First-principles data

| compound | space group | method | spin moment per Co atom [μ_B] | lab value |
|---|---|---|---|---|
| CdCl2-type CoCl2 | R-3m | vdW-DF2 | 2.53 | ordered moment 3 μB (for Co, by neutron diffraction) |